tetragonal TiNb₄Mo₃ (space group P4/mmm) was studied in DFT-r2SCAN, where its shear modulus equals 33 GPa and its Young's modulus equals 93 GPa. Within r2SCAN+rVV10, a monoclinic PbCu₂CdTe₃S(11-2) slab (space group Cm) is found to have a surface energy of 0.45 J/m². L12 MgAg3 (space group Pm-3m) was studied in DFT-r2SCAN, where its product of λ and the phonons' mean square energy in r2SCAN equals 53 meV² and its logarithmic mean energy of the phonons that couple in r2SCAN equals 12.8 meV. Within r2SCAN+rVV10, LuBiTe3 (space group R3m) is found to have a formation energy of -0.89 eV per atom. a tetragonal DyCu₄Zn₂(112) slab (space group I4/mmm) was studied in DFT-r2SCAN, where its work function equals 3.84 eV. hexagonal Mg₂InN (space group P6₃/mmc) (start: PBEsol) was studied in G₀W₀@PBEsol, where its lifetime of electrons at 2 eV by G0W0 from PBEsol equals 6.7 fs, its inelastic mean free path of electrons at 2 eV by G0W0 from PBEsol equals 9.5 nm, its lifetime of holes at 2 eV by G0W0 from PBEsol equals 6.3 fs, its inelastic mean free path of holes at 2 eV by G0W0 from PBEsol equals 2.7 nm and its inelastic mean free path of electrons at 5 eV by G0W0 from PBEsol equals 1.8 nm. monoclinic Sb₄Te₃Se₃ (space group P2₁/m) was studied in full matrix elements in PBEsol, on HSE06's bands, where its hole mobility from full matrix elements equals 69 cm²/(V s). Within DFT-r2SCAN, Na2Te (space group Fm-3m) is found to have a lattice thermal conductivity in its best direction at 300 K by the Boltzmann equation in r2SCAN of 3.87 W/(m K). a tetragonal NiZn₄(121) slab (space group I4/m) (nonmagnetic calculation) was studied in DFT-r2SCAN, where its surface energy equals 1.05 J/m². defect chalcopyrite CdIn₂Te₄ was studied in r2SCAN+rVV10 with the gap of HSE06, with independent particles, where its highest principal long-wave refractive index equals 2.90 and its energy of the single oscillator that stands for its dispersion equals 4.0 eV. The (010) surface of AgMg2InS4 (space group Cm) was studied in r2SCAN+rVV10, where its ionization energy equals 5.84 eV. monoclinic Ba₄Sr₂Lu₃Bi₃O₁₈ (space group Cm) was studied in r2SCAN, of the electrons alone, at long wavelengths, where its birefringence equals 0.016 and its refractive index equals 2.130. Within r2SCAN+rVV10, MoPt2 (space group Immm) is found to have a shear modulus of 153 GPa and a Young's modulus of 393 GPa. Within DFT-r2SCAN, trigonal GeSiTe₃ (space group P-31m) is found to have a density of 5.31 g/cm³, an energy above competing phases of 29 meV/atom, a cohesive energy of 3.14 eV/atom and a states at Fermi level of 0.48 per eV per atom. cubic Ba₂ScSbO₆ (space group Fm-3m) was studied in r2SCAN+U, where its bulk modulus equals 154 GPa. rhombohedral Tl₂Ca₃I₈ (space group R-3m) was studied in DFT-HSE06, where its theoretical band gap equals 4.37 eV. Within r2SCAN+rVV10, a tetragonal TlBi₂Te(211) slab (space group P4/mmm) (remark: perhaps lowered by a distortion) is found to have a surface energy of 0.35 J/m². Within phonons at Γ and the response to a field (r2SCAN), pyrite-type CdS₂ (temperature: 900, bands: hse06, carriers: electrons, doping: 19) is found to have a static permittivity, as AMSET was given it of 13.0 and a polar phonon's effective energy of 25 meV. Within r2SCAN+rVV10, wurtzstannite Cu₂ZnGeS₄ is found to have a largest acousto-optic figure of merit for longitudinal sound of 19.13 10⁻¹⁵ s³/kg, a largest Brillouin figure n⁷p²/ρv of 103.3 10⁻⁹ m² s/kg, a change of the mean refractive index with pressure of -6.20 10⁻³ per GPa and a largest stress-optic coefficient of 27.4 per TPa. Within DFT-r2SCAN, tetragonal NaHg₂In₂ (space group I4/mmm) is found to have a theoretical band gap of 0.00 eV. Sm3Co2Ge4 (space group C2/m) was studied in DFT-r2SCAN, where its bulk modulus equals 92 GPa. Within DD-r2SCANH with spin-orbit coupling, beta-SeO₂ (space group Pmc2₁) is found to have an excess of the least direct gap over the band gap by DD-r2SCANH of 0.24 eV. Within DFT-r2SCAN, a NiAs-type IrSn(20-21) slab (space group P6₃/mmc) is found to have a surface energy of 1.55 J/m². monoclinic LiVOF₃ (space group P2₁) was studied in r2SCAN+U (remark: the magnetic order is undecided), where its largest atomic moment equals 0.76 μB, its magnetisation equals 0.17 T and its lead of parallel spins over the best other order equals 0.0 meV per magnetic atom. Within DFT-r2SCAN, a rhombohedral In₃VO₆(12-32) slab (space group R-3) is found to have a surface energy of 1.12 J/m². Within DFT-r2SCAN, orthorhombic SrPt₃O₆ (space group Cmmm) is found to have a bulk modulus of 201 GPa. Within r2SCANh, palmierite-type Ba3Nb2O8 (space group R-3m) is found to have a volume of 17.4 Å³ per atom. Measurements on it find a volume of 17.29 Å³/atom (diffraction). Within DFT-r2SCAN, a hexagonal Nb₅Si₃B(11-20) slab (space group P6₃/mcm) is found to have a work function of 4.50 eV. half-Heusler LiZnAs was studied in perturbation theory (r2SCAN), where its electronic permittivity, as AMSET was given it equals 10.1. Within DFT-HSE06, periclase (MgO) is found to have a theoretical least direct gap of 6.61 eV. Measurements on it find a band gap of 8.0 eV (rock-salt, approximate value). hexagonal RaGa₂O₄ (space group P6₃) was studied in DFT-r2SCAN, where its magnetic moment equals 0.00 μB per atom. Within DFT-r2SCAN, a tetragonal Fe₆AlGe(100) slab (space group P4/mmm) is found to have a surface energy of 2.22 J/m².